Task: estimate the rev-vdW-DF2 result for NiSiS2Se (C2/m).
Answer: formation energy per atom -0.51 eV/atom

Q: What does r2SCAN give for Ba2CdGe2O7 (P-421m)?
A: The computed direct gap Eg,dir is 3.597 eV.

Task: estimate the rev-vdW-DF2 result for MoReS4 (P-3m1).
Answer: formation energy per atom -0.71 eV/atom

Q: What does optB88-vdW give for r-boron nitride?
A: The cell volume per atom is 9.0 Å3/atom.
In experiments on BN (F-43m), the volume is 5.91 Å³/atom (diffraction).

Task: estimate the rVV10 result for Mn2FePd9 (P-3m1).
Answer: net spin moment 1.14 μ_B/atom

Q: What does PBEsol give for Nb3Ta2Mo4 (P-3m1)?
A: The bulk modulus is 232 GPa.

Task: estimate the TASK result for VW3S7Te (P3m1).
Answer: density of states N(E) averaged over approximately EF ± 0.4 eV 0.090 states/eV per atom, degree of spin polarisation around EF 15.44 % and largest local magnetic moment (spin contribution) 1.270 μ_B

Q: What does PBEsol+DMFT give for PdAu4Ag3 (I4/mmm) (+2.4% biaxial strain in the (001) plane)?
A: The computed band-gap energy is 0.00 eV.

Task: estimate the SevenNet-l3i5 (machine-learned potential) result for ordered Sn0.5Si0.5O2 (F-43m) (remark: without LO-TO splitting).
Answer: ω_max(Γ) 1042 cm-1

Q: What does HSE06 give for SrPd2CdAl (I-4m2) (on the lattice of SrPd2GaAl)?
A: The computed band-gap energy is 0.00 eV.

Q: What does PBEsol give for SrPb4Se4S (Immm) (-3% biaxial strain in the (100) plane, other dimensions held)?
A: The strain energy is 22.02 meV atom⁻¹ and the ⟨σ∥⟩ (tension positive) is -4.414 GPa.

Task: estimate the ωB97X result for C4H10Cl2N10Zn (C2/c).
Answer: computed direct gap Eg,dir 10.62 eV

Q: What does PET-MAD-S 1.6+D3(BJ) (machine-learned potential) give for KNaLiCu3P2 (R3m)?
A: The wavenumber of the lowest-lying optical phonon at the Brillouin zone centre (negative if imaginary) is 100.3 cm-1.

Q: What does r²SCAN0 give for Y6WS12 (R-3) (-2.4% biaxial strain in the (0001) plane, other dimensions held)?
A: The computed direct gap Eg,dir is 2.239 eV.

Task: estimate the r2SCAN result for HfCr2TiN2 (Pm) (+2.25% shear strain between [100] and [010]).
Answer: net spin moment 0.35 μ_B/atom

Q: What does mTASK give for Cs2InH5 (P4/mmm) (+2% uniaxial strain along [110], other dimensions held) (remark: doubtful: the differences between the cells may be largely numerical noise or rounding)?
A: The mh* (harmonic average over directions) is 1.493 m₀.

Task: estimate the LDA result for Ba3HfZr2P6 (C2/m) (remark: doubtful: it includes the strain energy of another functional's geometry).
Answer: formation energy per atom -1.18 eV/atom

Q: What does LDA give for NaBaZnSb (F-43m) (on the lattice of NaBaHgSb)?
A: The computed band-gap energy is 0.65 eV.

Task: estimate the r2SCAN result for Zn2Mg3S4Se (R3m).
Answer: formation energy per atom -1.32 eV/atom

Q: What does HSE06+D3 give for C4H10NO5Re (Pca21) (at 1 GPa) (remark: doubtful)?
A: The mh* (harmonic average over directions) is 8.778 m₀.

Task: estimate the PBEsol result for GeCrF6 (R-3).
Answer: bulk modulus 19 GPa

Q: What does PET-OMAD-S (machine-learned potential) give for Cu6Pd2BiSb (P-6m2)?
A: The cell volume per atom is 15.9 Å3/atom.

Q: What does PET-OMAD-S (machine-learned potential) give for InAl3As2P2 (P3m1)?
A: The cell volume per atom is 22.9 Å3/atom.

Q: What does PBEsol give for MnNi5 (P-62m) (-2.25% biaxial strain in the (0001) plane, other dimensions held)?
A: The density of states N(E) averaged over approximately EF ± 0.2 eV is 1.399 states/eV per atom, the degree of spin polarisation around EF is -11.67 %, the largest local magnetic moment (spin contribution) is 2.670 μ_B, the strain energy is 16.68 meV atom⁻¹ and the ⟨σ∥⟩ (tension positive) is -11.89 GPa.

Task: estimate the RPA@r²SCAN result for NbMoCo (I4mm) (remark: doubtful: it includes the strain energy of another functional's geometry).
Answer: formation energy per atom 0.09 eV/atom

Q: What does PBEsol give for cesium manganese bromide (CsMnBr3) (P63/mmc) (+1% biaxial strain in the (0001) plane) (remark: not the ground state)?
A: The largest local magnetic moment (spin contribution) is 4.371 μ_B, the E_MAE (easy axis > 0) is -0.027 meV atom⁻¹, the MAE per unit volume (positive for easy-axis anisotropy) is -0.136 MJ/m³, the atomic orbital magnetic moment (most magnetic element) is 0.012 μ_B, the strain energy is 0.557 meV atom⁻¹ and the ⟨σ∥⟩ (tension positive) is 0.323 GPa.
In experiments on unstrained CsMnBr3 (P63/mmc), the ordered moment is 3.3 μB (for Mn, neutron diffraction).

Task: estimate the LDA result for Al2Se3S2 (Cm) (on the lattice of Ga2Se3S2).
Answer: computed direct gap Eg,dir 2.029 eV

Task: estimate the PET-OMat-S (machine-learned potential) result for SiGe (P4322).
Answer: formation energy per atom 0.02 eV/atom

Q: What does r2SCAN give for beta-diniobium carbide (P-31m) (at 6 GPa)?
A: The density of states N(E) averaged over approximately EF ± 0.2 eV is 0.394 states/eV per atom.

Q: What does HSE06 give for Hg2PoTe (P4/mmm) (+2% uniaxial strain along [110])?
A: The computed band-gap energy is 0.00 eV.

Task: estimate the r2SCAN result for NbCo8 (I4/mmm) (remark: doubtful).
Answer: density of states N(E) averaged over approximately EF ± 0.2 eV 0.882 states/eV per atom

Task: estimate the PET-OMat-S (machine-learned potential) result for Cs2FeSe2 (Ibam).
Answer: wavenumber of the lowest-lying optical phonon at the Brillouin zone centre (negative if imaginary) 32.70 cm-1